[r2SCAN+rVV10] monoclinic Na2CuNiCl6 (sodium copper nickel chloride) in P2_1/c: largest atomic moment = 1.54 μB, magnetisation = 0.00 T
[r2SCAN+U] orthorhombic CoSbO4 in Cmm2: largest atomic moment = 3.03 μB
[r2SCAN+U+rVV10] Cs2MnPdCl6 in I4/mmm: largest atomic moment = 4.30 μB, magnetisation = 0.00 T, lead of parallel spins over the best other order = -26 meV per magnetic atom
[r2SCAN+U] monoclinic MnFeF6 (manganese iron fluoride) in C2/c: largest atomic moment = 4.08 μB, magnetisation = 0.00 T, lead of parallel spins over the best other order = -61 meV per magnetic atom
[r2SCAN] tetragonal KIrF6 (potassium hexafluoroiridate(V)) in P4_2/m: largest atomic moment = 0.91 μB, magnetisation = 0.00 T, lead of parallel spins over the best other order = -4 meV per magnetic atom
[r2SCAN] tetragonal intermetallic LaMnGa3 in I4mm: largest atomic moment = 3.71 μB, magnetisation = 0.45 T, size of the spin polarisation at Fermi level = 35 %, lead of parallel spins over the best other order = 15 meV per magnetic atom
[r2SCAN] tetragonal intermetallic Co2Ni2Be in I4/mmm: largest atomic moment = 1.99 μB, magnetisation = 0.00 T, size of the spin polarisation at Fermi level = 0.0 %, lead of parallel spins over the best other order = -12 meV per magnetic atom
[r2SCAN+U] orthorhombic MnO (manganese(II) oxide) in Pbca: largest atomic moment = 3.99 μB, magnetisation = 0.00 T, lead of parallel spins over the best other order = -128 meV per magnetic atom; vs expt.: MnO (Fm-3m): ordered moment = 5 μB (for Mn, neutron diffraction)
[r2SCAN] tetragonal Rb3TiCl2F4 in P4/mmm: largest atomic moment = 0.68 μB, magnetisation = 0.00 T, lead of parallel spins over the best other order = -38 meV per magnetic atom
[r2SCAN+rVV10] MoO2F in Cmcm: largest atomic moment = 0.32 μB, magnetisation = 0.00 T, lead of parallel spins over the best other order = -100 meV per magnetic atom
[r2SCAN+rVV10] trigonal VW3S6Cl2 in P3m1: largest atomic moment = 2.27 μB, magnetisation = 0.00 T, lead of parallel spins over the best other order = -290 meV per magnetic atom
[HSE06] monoclinic Na2FeO3 (sodium iron oxide) in C2: largest atomic moment = 4.02 μB, magnetisation = 0.00 T, lead of parallel spins over the best other order = -8 meV per magnetic atom
[r2SCAN] hexagonal CaEu2Te3 (calcium europium telluride) in P6_322 (remark: the magnetic order is undecided): largest atomic moment = 6.93 μB, magnetisation = 0.77 T, size of the spin polarisation at Fermi level = 100 %, lead of parallel spins over the best other order = 4 meV per magnetic atom
[r2SCAN+U] triclinic CrVOF3 in P1: largest atomic moment = 3.02 μB, magnetisation = 0.98 T, lead of parallel spins over the best other order = 3 meV per magnetic atom
[r2SCAN+U] rhombohedral GaCrO3 (gallium chromium oxide) in R3c: largest atomic moment = 2.47 μB, magnetisation = 0.72 T, lead of parallel spins over the best other order = 6 meV per magnetic atom
[HSE06+D3] perovskite YTiO3: largest atomic moment = 0.66 μB, magnetisation = 0.21 T, lead of parallel spins over the best other order = 2 meV per magnetic atom; vs expt.: ordered moment = 0.77 μB (powder, for Ti, low temperature, neutron diffraction), saturation moment per atom = 0.16 μB (orthorhombic GdFeO3-type perovskite, single crystal, magnetometry)
[PBE] double perovskite Ba2MnMoO6 in Fm-3m: largest atomic moment = 4.01 μB, magnetisation = 0.00 T, lead of parallel spins over the best other order = -26 meV per magnetic atom; vs expt.: ordered moment = 4.04 μB (cubic rock-salt-ordered double perovskite, powder, for Mn, neutron diffraction)
[r2SCAN] orthorhombic GdRu2B2 (gadolinium ruthenium boride) in Fddd: largest atomic moment = 7.01 μB, magnetisation = 1.14 T, size of the spin polarisation at Fermi level = 10 %, lead of parallel spins over the best other order = 1 meV per magnetic atom
[PBE] orthorhombic Na2CrS2 (sodium chromium sulfide) in Cmc2_1: largest atomic moment = 3.19 μB, magnetisation = 0.00 T, lead of parallel spins over the best other order = -32 meV per magnetic atom
[r2SCAN+U] tetragonal spinel Mn2FeO4: largest atomic moment = 3.74 μB, magnetisation = 0.61 T, size of the spin polarisation at Fermi level = 100 %, lead of parallel spins over the best other order = -234 meV per magnetic atom; vs expt.: Mn2FeO4 (spinel): saturation moment per atom = 0.221 μB
[r2SCAN+U] monoclinic Zn2Mn3O5 (zinc manganese oxide) in Cm: largest atomic moment = 3.98 μB, magnetisation = 0.00 T, lead of parallel spins over the best other order = -173 meV per magnetic atom
[r2SCAN] Co2Ni in C2/c: largest atomic moment = 1.98 μB, magnetisation = 1.60 T, size of the spin polarisation at Fermi level = 66 %, lead of parallel spins over the best other order = 129 meV per magnetic atom
[PBE] L21 Rh2NiSn: largest atomic moment = 0.67 μB, magnetisation = 0.21 T, size of the spin polarisation at Fermi level = 83 %, lead of parallel spins over the best other order = 20 meV per magnetic atom; vs expt.: saturation moment per atom = 0.15 μB (L2_1 Heusler, 4.2 K, in 66 kOe field)
[r2SCAN] ThUN2 in R-3m: largest atomic moment = 1.48 μB, magnetisation = 0.33 T, size of the spin polarisation at Fermi level = 29 %, lead of parallel spins over the best other order = 5 meV per magnetic atom
[PBE] orthorhombic EuIBr in Pnma: largest atomic moment = 6.90 μB, magnetisation = 0.82 T, lead of parallel spins over the best other order = 2 meV per magnetic atom
[r2SCAN] Fe3Ir4Al in Im-3m: largest atomic moment = 3.35 μB, magnetisation = 0.00 T, size of the spin polarisation at Fermi level = 0.0 %, lead of parallel spins over the best other order = -145 meV per magnetic atom
[r2SCAN+U] monoclinic LiMn3O4 (lithium manganese oxide) in C2/m: largest atomic moment = 4.20 μB, magnetisation = 0.07 T, size of the spin polarisation at Fermi level = 2 %, lead of parallel spins over the best other order = -39 meV per magnetic atom
[r2SCAN] monoclinic intermetallic LiMn5Au3 in C2: largest atomic moment = 4.01 μB, magnetisation = 0.00 T, size of the spin polarisation at Fermi level = 0.0 %, lead of parallel spins over the best other order = -318 meV per magnetic atom
[r2SCAN] Ca2MnTcO6 in P21/c: largest atomic moment = 2.32 μB, magnetisation = 0.00 T, lead of parallel spins over the best other order = -76 meV per magnetic atom
[r2SCAN] GdNiP in I41md: largest atomic moment = 7.09 μB, magnetisation = 1.63 T, size of the spin polarisation at Fermi level = 30 %, lead of parallel spins over the best other order = 13 meV per magnetic atom
[r2SCAN] tetragonal ordered MnTe0.75Se0.25 in I-42m: largest atomic moment = 4.26 μB, magnetisation = 0.00 T, lead of parallel spins over the best other order = -110 meV per magnetic atom
[r2SCAN+U] Na2WTcO6 in C2/m: largest atomic moment = 1.49 μB, magnetisation = 0.00 T, lead of parallel spins over the best other order = -155 meV per magnetic atom